First-principles data

formula  space group  case  functional  remark  result  measured
Cu4SSeTe2  P3m1  -  MACE-MPA-0 (machine-learned potential)  without LO-TO splitting  highest zone-center phonon frequency 297 cm-1  -
Zr2TiO6  I4/mmm  -  SevenNet-l3i5 (machine-learned potential)  -  volume 10.8 Å³/atom  -
ReO3-type aluminium fluoride  -  (001) biaxial strain, ε = +1%  r2SCAN  doubtful  hole mass (harmonic mean over directions) 2.290 m_e  -
tin(IV) selenide  I$\bar{4}$2d  -  PBEsol  -  volume 30.1 Å³/atom  SnSe2 (P-3m1): volume 25.64 Å³/atom (diffraction)
Zn$_{2}$BTaAs$_{4}$  I$\bar{4}$  -  PBEsol  -  density 6.357 g/cm³; mean distance to the nearest neighbour 2.229 Å; lattice constant a 5.423 Å; lattice constant c 11.05 Å; mean distance from the Ta site to its 4 nearest neighbours 2.467 Å  -
CaTlBi  F$\bar{4}$3m  -  PET-MAD-S 1.6 (machine-learned potential)  without LO-TO splitting  highest zone-center phonon frequency 104 cm-1  -
YGa$_{2}$N$_{3}$  Cm  -  HSE06@PBE  -  calculated band gap 2.35 eV  -
Lu$_{2}$Ni$_{12}$P$_{7}$  P$\bar{6}$  -  optB88-vdW  -  density of states within about 0.4 eV of the Fermi level 0.504 states/eV per atom  -
Cd$_{2}$Sc$_{2}$InGaO$_{8}$  C2/m  (010) biaxial strain, ε = -3%  PBE  -  longest distance from O to its first shell of neighbours 2.206 Å; strain normal to the (010) plane 2.716 %  -
Fe4CoPt2Ni  R3m  -  EAM (force field)  without LO-TO splitting  highest zone-center phonon frequency 281 cm-1  -
SnO2  Cc  -  PBE  -  mean distance from the Sn site to its 4 nearest neighbours 1.959 Å  -
RbLiMgF$_{4}$  P4/mmm  8 GPa  HSE06@PBE  -  calculated band gap 8.17 eV  -
Hf$_{2}$TiN$_{3}$  Immm  (010) biaxial strain, ε = +3%  PBEsol  -  volume 11.3 Å³/atom  -
VPd$_{2}$Pb  Fm$\bar{3}$m  -  PBE  not the ground state; doubtful  net magnetic moment 0.60 μB/atom  -
chalcopyrite copper gallium selenide  -  (001) biaxial strain, ε = +1.5%  PBE  without LO-TO splitting  highest zone-center phonon frequency 224 cm-1  unstrained CuGaSe2 (I-42d): highest zone-centre phonon 257 cm⁻¹ (polarised infrared reflectivity)
zinc sulphide  P3m1  (0001) biaxial strain, ε = -2.4%  Stillinger-Weber (force field)  -  volume 19.4 Å³/atom  unstrained ZnS (16-layer polytype, P63mc): volume 19.78 Å³/atom (diffraction)